Simulation summary

## GdCu, (110) film, about 12 Å thick
HSE06 results
computed band gap: 0.00 eV

## monoclinic AuAgCaGeS2Se2 in C2, #5
PBEsol+D3(BJ) results
computed band gap: 0.96 eV

## triclinic AlPS3Se in P1, #1
SOGGA11-X results
computed band gap: 4.98 eV

## hexagonal AlPt5 in P-62m, #189, (10-10) surface, film thickness 4.1 Å
r2SCAN results
computed band gap: 0.00 eV

## orthorhombic Ga6In2As3PSb4 in Fmm2, #42
B1WC results
computed band gap: 0.49 eV

## half-Heusler TiPtGe in F-43m
r2SCAN results
computed band gap: 1.09 eV

## hexagonal LiBC in P6_3/mmc, #194, (11-20) surface, film thickness 5.5 Å
HSE06@PBE results
computed band gap: 1.42 eV

## orthorhombic Mo4WNb in Cmm2, #35
mBEEF results
computed band gap: 0.00 eV

## orthorhombic AuHf4GeC2 in Amm2, #38
EV93 results
computed band gap: 0.00 eV

## NiRuW2, (100)-oriented film, t_film ≈ 8 Å, surface ∥ parent {110}_tet, Ir replacing the outermost Ni
vdW-DF-cx results
computed band gap: 0.00 eV

## tetragonal Hf2CN in P4/nmm, #129, (100) surface, film thickness 9.7 Å
PBEsol results
computed band gap: 0.00 eV

## Ga4NAsPSb in C2
HSEsol results
computed band gap: 1.34 eV

## tetragonal Co4LaB4 in P4_2/n, #86, (001) surface, film thickness 3.8 Å
PBEsol results
computed band gap: 0.00 eV

## cubic Sr4Ba4Si3Ge in P-43m, #215
HSE06 results
computed band gap: 0.55 eV

## orthorhombic GaAlLa2 in Cmcm, #63
HSE12s results
computed band gap: 0.00 eV

## monoclinic Zn2IrY8 in C2/m, #12, (100) surface, film thickness 8.4 Å
HSE12s results
computed band gap: 0.00 eV

## tetragonal SnPb3Se4 in P4/mmm, #123, (110) surface, film thickness 15.1 Å
SCAN results
computed band gap: 0.53 eV

## orthorhombic Al3PtTaTi in Amm2, #38, (110) surface, film thickness 8.2 Å
HSE06 results
computed band gap: 0.00 eV

## orthorhombic NaO in Immm, #71, (010) surface, film thickness 12.1 Å
PBEsol results
computed band gap: 1.38 eV

## monoclinic Mo5V2 in C2/m, #12, (001) surface, film thickness 13.6 Å
HSE06 results
computed band gap: 0.00 eV

## monoclinic Ni4Pt3Co2 in C2/m, #12, (001) surface, film thickness 11.1 Å
r2SCAN+rVV10 results
computed band gap: 0.00 eV

## cubic Co2MnTa in Fm-3m, #225
HSE06 results
computed band gap: 0.00 eV

## BaIrNiCu in R3m, (11-20) surface, 8.4 Å film
HSE06 results
computed band gap: 0.00 eV

## M-YTaO4 in C2/c
HSEsol results
computed band gap: 5.66 eV
observed: band gap = 5.0 eV (transmittance)